Comparing methods with experiment: volume

Mg3P2 (Pn-3m)
- calculated, MACE-MPA-0+D3(BJ) (machine-learned potential): 20.75 Å³/atom
- calculated, r2SCAN: 21.4 Å³/atom
- calculated, PBE: 21.82 Å³/atom
- calculated, PBEsol: 21.41 Å³/atom
- calculated, LDA: 21.43 Å³/atom
- experiment: 20.75 Å³/atom (diffraction)

C3H9Cl3GaSb (Pnma)
- calculated, r²SCAN+rVV10: 14.03 Å³/atom
- experiment: 14.47 Å³/atom (173 K, diffraction)

La3Ge3Cl2 (C2/m)
- calculated, r²SCAN+rVV10: 25.88 Å³/atom
- experiment: 25.76 Å³/atom (diffraction)

2H-WS2
- calculated, LDA: 17.08 Å³/atom
- calculated, r²SCAN+D3(BJ): 17.96 Å³/atom
- calculated, MACE-MPA-0+D3(BJ) (machine-learned potential): 17.93 Å³/atom
- calculated, r2SCAN: 19.1 Å³/atom
- calculated, PET-MAD-S 1.6+D3(BJ) (machine-learned potential): 17.96 Å³/atom
- experiment: 17.68 Å³/atom (diffraction)

C6H8Cl2O4Pb2 (P21/c)
- calculated, r²SCAN+rVV10: 11.16 Å³/atom
- experiment: 11.44 Å³/atom (296 K, diffraction)

C8H7BrO2 (P-1)
- calculated, r²SCAN+D3(BJ): 10.41 Å³/atom
- calculated, PET-OMat-S+D3(BJ) (machine-learned potential): 10.42 Å³/atom
- calculated, PET-OMAD-S+D3(BJ) (machine-learned potential): 10.02 Å³/atom
- calculated, rVV10: 10.37 Å³/atom
- calculated, HSE06+D3: 10.82 Å³/atom
- experiment: 10.70 Å³/atom (173 K, diffraction)

C16H16 (P-4n2)
- calculated, r²SCAN+rVV10: 8.17 Å³/atom
- experiment: 8.45 Å³/atom (15 K, diffraction)
- experiment: 8.47 Å³/atom (35 K, diffraction)
- experiment: 8.42 Å³/atom (15 K, diffraction)

Li2AlO(BO3) (P21/c)
- calculated, r2SCAN: 10.13 Å³/atom
- experiment: 10.18 Å³/atom (293 K, diffraction)

C10H12S4 (P-1)
- calculated, r²SCAN+rVV10: 10.39 Å³/atom
- experiment: 11.13 Å³/atom (120 K, diffraction)

USb2O6 (C2/m)
- calculated, HSE06+D3(BJ): 14.51 Å³/atom
- calculated, r2SCAN: 15.31 Å³/atom
- calculated, MACE-MPA-0+D3(BJ) (machine-learned potential): 15.18 Å³/atom
- calculated, r²SCAN+U+rVV10: 14.67 Å³/atom
- calculated, PBE: 16.31 Å³/atom
- experiment: 14.96 Å³/atom (diffraction)

Cs2Cu(SO4)2·6H2O (P21/c)
- calculated, r²SCAN+U+rVV10: 11.34 Å³/atom
- calculated, r2SCAN: 11.72 Å³/atom
- experiment: 11.78 Å³/atom (293 K, diffraction)

C4H2N2O4 (P212121)
- calculated, r²SCAN+rVV10: 9.48 Å³/atom
- experiment: 9.84 Å³/atom (2 K, diffraction)